Li3Cu2P2 (space group P-4m2) by DFT (PBEsol) -> formation energy -0.47 eV/atom
Sr2RhH2 (space group I4/mmm) by r2SCAN meta-GGA -> resistivity at 300 K of a square wire 8 nm wide in r2SCAN 54.8 μΩ cm
TiSnOF4 (space group P4) by r2SCAN with independent particles and HSE06's gap, where absorption reaches 1 per μm (remark: by direct transitions alone, 0.22 eV above the indirect gap) -> photon energy at which absorption reaches 1 per μm 4.84 eV
La7Lu (space group Fm-3m) by PBEsol, at 300 K with vibrations -> volume at 300 K with vibrations by PBEsol 33.38 Å³ per atom
GeS (space group P2_13) by r2SCAN+rVV10 -> lowest optical vibration at Γ 57 cm⁻¹, top vibration frequency 324 cm⁻¹
wurtzite LiF by PBE0 -> calculated least direct gap 10.72 eV, density 2.16 g/cm³; vs measured: LiF (Fm-3m): band gap 13.6 eV (direct, at zone centre), density 2.639 g/cm³ (298 K, given as specific gravity)
defect chalcopyrite HgGa2Se4 by r2SCAN+rVV10 -> density 6.10 g/cm³, energy above competing phases -28 meV/atom, cohesive energy 3.11 eV/atom; vs measured: density 6.18 g/cm³ (defect chalcopyrite)
BaAg2Se2 (space group I4_1/amd) by r2SCAN+rVV10 -> density-of-states mass of the electrons 0.75 mₑ, electron mass in the lightest direction 0.21 mₑ, electron mass in the heaviest direction 0.86 mₑ, electrons' distance to the next band at their edge 0.28 eV, density-of-states mass of the holes 1.78 mₑ, hole mass in the lightest direction 0.55 mₑ
HfZrTc (space group Cmcm) by r2SCAN meta-GGA -> volume 19.2 Å³/atom
stibioclaudetite (SbAsO3) (space group P21/c) by r2SCAN+rVV10 -> net magnetic moment 0.00 μB/atom
HgMnS2 (space group R3m) by r2SCAN+rVV10 -> density 5.70 g/cm³, energy above competing phases 41 meV/atom, cohesive energy 3.22 eV/atom
Ti2NbGaB4 (space group P3m1) by DFT (PBEsol) -> resistivity at 300 K of a square wire 8 nm wide 46.7 μΩ cm
SnWO4 (space group Pc) by HSE06 hybrid DFT -> calculated least direct gap 3.40 eV; vs measured: SnWO4 (β, P213): optical gap 2.91 eV (powder, microcubes)
CsIBr2 (space group Pbam) by r2SCAN+rVV10 -> density 4.27 g/cm³, cohesive energy 2.39 eV/atom; vs measured: CsIBr2 (Pnma): density 4.25 g/cm³
BaGa2Br5Cl (space group P212121), window: 120 400 by r2SCAN+rVV10 -> strongest Raman line between 120 and 400 cm⁻¹ 176 cm⁻¹, scattering efficiency of the strongest Raman line between 120 and 400 cm⁻¹ 441.1 10⁻⁹ per cm and steradian, scattering efficiency of all the Raman lines between 120 and 400 cm⁻¹, longitudinal ones aside 906.3 10⁻⁹ per cm and steradian, share of the strongest Raman line between 120 and 400 cm⁻¹ in the spectrum's area 34 %, highest vibration at Γ, without the longitudinal shift 328 cm⁻¹
Ba3Hg2O5 (space group P-3m1) by r2SCAN, of the electrons alone -> birefringence 0.221, refractive index 1.906
GeSbCl (space group Pnnm) by r2SCAN+D4 -> density 4.41 g/cm³
GeCl3 (space group R-3) by r2SCAN+D4 -> lowest optical vibration at Γ 35 cm⁻¹, highest vibration at Γ, with the longitudinal shift 453 cm⁻¹
BaMgPF (space group P4/nmm) by r2SCAN meta-GGA -> formation energy -2.31 eV/atom
LiAlSi2N4 (space group Cmc2_1) by r2SCAN meta-GGA -> calculated least direct gap 4.85 eV
GaTeCl (space group Cmc21) by r2SCAN+rVV10 (remark: without LO-TO splitting) -> highest zone-center phonon frequency 362 cm-1
K2NbO3(OH) (space group Cm), gap: HSE06, wavelength: 589, thickness: 500 by r2SCAN meta-GGA -> calculated Kane energy of the transition across the least direct gap 0.55 eV
CeNiGe (space group F-43m) by r2SCAN meta-GGA -> net magnetic moment 0.00 μB/atom
Mg6Hg5 (space group Ibam) by r2SCAN meta-GGA -> formation energy -0.19 eV/atom
NiPS (space group P2_13) by r2SCAN meta-GGA (remark: the magnetic order is undecided) -> largest atomic moment 0.48 μB, magnetisation 0.16 T, size of the spin polarisation at Fermi level 49 %, lead of parallel spins over the best other order 4 meV per magnetic atom
Ca4TiN4 (space group P-1) by r2SCAN with independent particles and HSE06's gap, where absorption reaches 1 per μm (remark: by direct transitions alone, 0.46 eV above the indirect gap) -> photon energy at which absorption reaches 1 per μm 2.94 eV
SrPdIn (space group Pnma) by r2SCAN meta-GGA -> share of sunlight that a flat surface absorbs 40 %, plasmonic quality −ε1/ε2 at 633 nm 0.26, reflectance at 633 nm 52 %, transmittance of daylight through a film 10 nm thick 32 %, contrast of the reflectance between polarisations at 633 nm 15 points
CsTl(NO3)2 (space group Pmm2) by HSE06 hybrid DFT -> calculated band gap 4.84 eV
PtSe2 (space group R-3m) by r2SCAN+D4 -> volume 25.3 Å³/atom; vs measured: PtSe2 (P-3m1): volume 20.18 Å³/atom (diffraction)
RbSb3Se5 (space group Pnma) by r2SCAN+rVV10 -> formation energy -0.51 eV/atom
Ba4P2O (space group I4mm) by r2SCAN+rVV10 (remark: without LO-TO splitting) -> highest zone-center phonon frequency 274 cm-1
YAs2O4Cl (space group P2/c) by HSE06 hybrid DFT -> calculated band gap 4.29 eV